With HSE, we obtain for Ag2O3 (Fdd2) (no spin) a volume of 12.7 Å³ per atom. Experiment gives Ag2O3 (Fdd2) a volume of 12.36 Å³/atom (diffraction). Calculations on CaV17B36 (P6/mmm) with r²SCAN yield a density of 5.02 g/cm³, an energy above competing phases of 39 meV/atom, a cohesive energy of 6.34 eV/atom and a states at Fermi level of 0.35 per eV per atom. With r2SCAN+rVV10, we obtain for Cs3NbTeS3 (P1) (ISPIN = 1) a formation energy of -1.39 eV per atom. With r²SCAN, we obtain for Zr3GeO8 (Fmm2) a density of 5.89 g/cm³, an energy above competing phases of 85 meV/atom and a cohesive energy of 6.83 eV/atom. With r²SCAN, we obtain for CsPd2GeAs (P21/m) a bulk modulus of 35 GPa. With r²SCAN, we obtain for CuAgAl (110) (P4/nmm) a surface energy of 1.04 J/m². With r2SCAN+rVV10, we obtain for CdTe (I-43d) a density of 5.97 g/cm³, an energy above competing phases of 102 meV/atom and a cohesive energy of 2.32 eV/atom. When CdTe (ZnS type, F-43m) is measured, the cohesive energy is 99 kcal/mol (atomization enthalpy at 298 K, thermochemical cycle). When CdTe (zincblende, F-43m) is measured, the density is 5.854 g/cm³. Calculations on the (010) surface of ZnTiN2 (Pmc21) with r2SCAN+rVV10 yield an ionization potential of 5.59 eV. Calculations on Sc4AsTe4 (I4/m) with r²SCAN yield a bulk modulus of 52 GPa. With r²SCAN, we obtain for Ni2RuWRe2O11F (Amm2) (remark: the magnetic order is undecided) a net magnetic moment of 0.17 μB per atom. With r²SCAN, we obtain for a neutral oxygen vacancy (V_O) in AlAsO4 (P21/c) a change of the net moment by a vacancy of 0.00 μB. Calculations on Fe2Co3Pd5 (P4/mmm) with r²SCAN yield a largest atomic moment of 3.00 μB, a magnetisation of 1.15 T, a size of the spin polarisation at Fermi level of 68 % and a lead of parallel spins over the best other order of 5 meV per magnetic atom. Calculations on a neutral mercury vacancy (V_Hg) in Hf6AgHg (Pm-3) (mercury-rich environment) with r2SCAN+rVV10 yield a formation energy of 3.82 eV. Calculations on Tl15Sr16AuBr32Cl16 (P2) with r2SCAN+rVV10 yield a volume of 33.0 Å³ per atom. Calculations on LiGdSi2N4 (I-4) with HSE yield a calculated band gap of 5.14 eV. Calculations on Ba2PdGaO2 (P4/nmm) with r²SCAN yield a volume of 20.0 Å³ per atom. With r2SCAN+rVV10, we obtain for the (10-14) surface of Al3C (R-3m) a surface energy of 1.30 J/m². Calculations on hcp Xe (0001) with r2SCAN+rVV10 yield a surface energy of 0.09 J/m². Calculations on Mg6V11TcO36 (Cm) with r²SCAN (remark: the magnetic order is undecided) yield a largest atomic moment of 0.85 μB, a magnetisation of 0.04 T and a lead of parallel spins over the best other order of 0.0 meV per magnetic atom. With r²SCAN, we obtain for a neutral magnesium vacancy (V_Mg) in MgPd2Cu (P4/mmm) a change of the net moment by a vacancy of 0.00 μB. Calculations on LiAuAl2 (100) (Fm-3m) with r²SCAN yield a work function of 3.42 eV. With r²SCAN, we obtain for Sc4SbS2 (Cmcm) a shear modulus of 48 GPa and a Young's modulus of 122 GPa. Calculations on the (110) surface of PtCd4 (Im-3m) with r²SCAN yield an adsorption energy of whole H2O in r2SCAN of -0.33 eV. With r²SCAN, we obtain for Cu11Sb3 (Amm2) an energy of the cheapest swap of two unlike atoms of 0.59 eV. Calculations on SrHf2N3 (P-3m1) with GGA-PBEsol yield a bulk modulus of 197 GPa. Calculations on FeCo5Rh2 (Amm2) with r²SCAN yield a density of 9.75 g/cm³, an energy above competing phases of 81 meV/atom, a cohesive energy of 4.89 eV/atom and a states at Fermi level of 0.81 per eV per atom. Calculations on Ag4PbMg13In2Te20 (I-4) with HSE yield a calculated band gap of 0.93 eV. Calculations on Ag3ReO6 (R-3) with r²SCAN yield a density of 7.75 g/cm³, an energy above competing phases of 172 meV/atom, a cohesive energy of 4.06 eV/atom and a states at Fermi level of 0.21 per eV per atom. With r²SCAN, we obtain for MgMn2GaSiTe6 (P31c) a formation energy of -0.46 eV per atom. With r2SCAN+rVV10, we obtain for MnTiF8 (100) (C2/m) a semilocal ionisation energy of 10.28 eV and a semilocal electron affinity of 8.39 eV. Calculations on Ti5C4N (I4/m) with r²SCAN yield a density of 5.01 g/cm³, an energy above competing phases of -8 meV/atom, a cohesive energy of 7.07 eV/atom and a states at Fermi level of 0.19 per eV per atom. Calculations on Mn4Ge3Si (R3) with r²SCAN yield a density of 7.34 g/cm³, an energy above competing phases of 113 meV/atom, a cohesive energy of 3.76 eV/atom and a states at Fermi level of 0.45 per eV per atom.